Calculated properties

crystal	symmetry	case	functional	remark	result	lab value
Cd2Zn3S2Te3	R3m	+2.4% biaxial strain in the (0001) plane	r2SCAN+D4	-	volume 27.8 Å3/atom	-
Zn2PdBa	#166	-	PET-OMAD-S (machine-learned potential)	without LO-TO splitting	top zone-centre optical mode 187 cm^-1	-
B8 AlAs	-	-1.2% biaxial strain in the (0001) plane	PET-MAD-S 1.6 (machine-learned potential)	-	volume 17.9 Å3/atom	unstrained AlAs (F-43m): volume 22.67 Å³/atom (diffraction)
InNbO4	I-4m2	-	optB86b-vdW	-	volume 14.3 Å3/atom	InNbO4 (P2/c): volume 11.96 Å³/atom (diffraction)
NiAs-type BaO	P63/mmc	-	WC	-	theoretical direct band gap 2.406 eV	BaO (NaCl type, Fm-3m): smallest direct gap 3.98 eV (single crystal, 2 K, direct gap at X point)
Pb3Si5Ge8	R3m	-	DFT (PBEsol)	-	minimum optical phonon frequency ω_min at the Γ point (imaginary modes negative) 20.81 cm^-1	-
SnPb3Te4	#12	-	AM05	-	minimum optical phonon frequency ω_min at the Γ point (imaginary modes negative) 34.73 cm^-1	-
AlTi	#227	-	HSE12	doubtful; without LO-TO splitting	top zone-centre optical mode 294 cm^-1	-